Within GGA-PBEsol, Cd substituting for Al (site 2 of 3) in La2PtCu3Al4 in P-4m2 (1 in 16) is found to have a DOS within ~0.4 eV of E_F of 0.664 states/eV per atom.
Within r²SCAN, substitutional Y on the Zr site in Rb2ZrCl4Br2 in C2/m (1/4 substitution) is found to have a highest spin moment of any atom of 0.137 μ_B.
The (001) surface of Ca4IrZn in C2/c (5.5 Å thick) was studied in r²SCAN, where its DOS within ~0.2 eV of E_F equals 0.807 states/eV per atom.
Sc2RuZn2 in I4/mmm was studied in PET-MAD-S 1.6 (machine-learned potential) (remark: doubtful: it relaxed to a cell whose proportions differ from the given one's by over 8%), where its enthalpy of formation equals -0.51 eV per atom.
Ba2Cu2HfS5 in C2/m was studied in r²SCAN, where its enthalpy of formation equals -1.68 eV per atom.
MoMn2Si in C2/m was studied in GGA-PBEsol, where its volume per atom equals 11.7 Å3/atom.
Within optB88-vdW, a neutral native N interstitial in TaVN in P3m1 (relative to the pure elements, supercell of 27 atoms) (remark: doubtful: it includes the strain energy of another functional's geometry) is found to have a formation energy E_f of -1.41 eV.
Substitutional Sb on the Te site (site 2 of 2) in Pt2SSe2Te in Cm (25% Sb doping) was studied in r²SCAN+D3(BJ), where its DOS within ~0.4 eV of E_F equals 0.185 states/eV per atom.
Ag2CuAl4 in R3m was studied in SOGGA, where its DOS within ~0.4 eV of E_F equals 0.341 states/eV per atom.
Within HSE06, NbMnRu2 in C2/m is found to have a DOS within ~0.4 eV of E_F of 0.377 states/eV per atom, a spin polarization ratio near the Fermi energy of 56.63 % and a highest spin moment of any atom of 4.067 μ_B.
Within r²SCAN+D3(BJ)-ATM+SOC, the (11-20) surface of TaVB4 in P6/mmm (6.1 Å film) is found to have a calculated band gap of 0.00 eV.
Within HSE06, substitutional La on the Hf site in HfNi2Si2 in I4/mmm (1/5 substitution) is found to have a DOS within ~0.4 eV of E_F of 0.372 states/eV per atom.
Substitutional As on the S site (next to 1 Hf and 2 Zr) in a sheet of HfZrTaS6 (1/18 substitution) was studied in HSE06 (remark: doubtful: it includes the strain energy of another functional's geometry), where its ΔE_sub equals 2.00 eV.
Measurements on La2NiO4 (Cmce) find an ordered moment of 1.7 μB (for Ni, roughly, by neutron diffraction). low-temperature orthorhombic La2NiO4 was studied in HSE06, where its highest spin moment of any atom equals 1.709 μ_B.
Within GGA-PBEsol, Ti3IrO in Cmcm is found to have a DOS within ~0.4 eV of E_F of 0.674 states/eV per atom.
Within HISS, InAl4AsSb4 in R3m is found to have a calculated band gap of 0.82 eV.
ScTl2BiSe4 in P2/m was studied in HSEsol, where its calculated widest band gap in the vicinity of the Fermi level equals 0.730 eV and its calculated E_LUMO − E_HOMO equals 0.730 eV.
Within GGA-PBEsol, a neutral Ga vacancy in PdGaF6 in P-1 (32-atom cell, from the pure elements) is found to have a formation energy E_f of 7.31 eV.
Substitutional Ga on the Pb site in UPbO4 in Pbcm (1/4 substitution) was studied in HSE06, where its calculated E_LUMO − E_HOMO equals 1.668 eV, its net spin magnetic moment per cell equals 1 μ_B and its highest spin moment of any atom equals 0.540 μ_B.
Within r²SCAN, Ti3V2Al in Cmmm is found to have a volume per atom of 15.5 Å3/atom.
Within r²SCAN, the (11-20) surface of ScCrAs2 in R-3m (3.8 Å thick) is found to have a DOS within ~0.2 eV of E_F of 0.449 states/eV per atom, a spin polarization ratio near the Fermi energy of 99.91 % and a highest spin moment of any atom of 3.348 μ_B.
Within r²SCAN, Mg4SnS3Te2 in Cm is found to have a lattice parameter along the a axis of 6.846 Å, a b lattice parameter of 3.957 Å, a lattice parameter c of 16.59 Å, a mass density of 4.231 g cm⁻³, a mean nearest-neighbor separation of 2.740 Å and an average distance between S and its 6 nearest neighbours of 2.733 Å.
In2Al3P5 in C2 was studied in HSE06, where its calculated smallest valence-to-conduction band gap at the same k-point equals 2.837 eV.
Within r²SCAN+D3(BJ)-ATM, substitutional O on the Cl site in Ba2NCl in R-3m (14.3% O doping) is found to have a net spin magnetic moment per cell of 1 μ_B and a highest spin moment of any atom of 0.186 μ_B.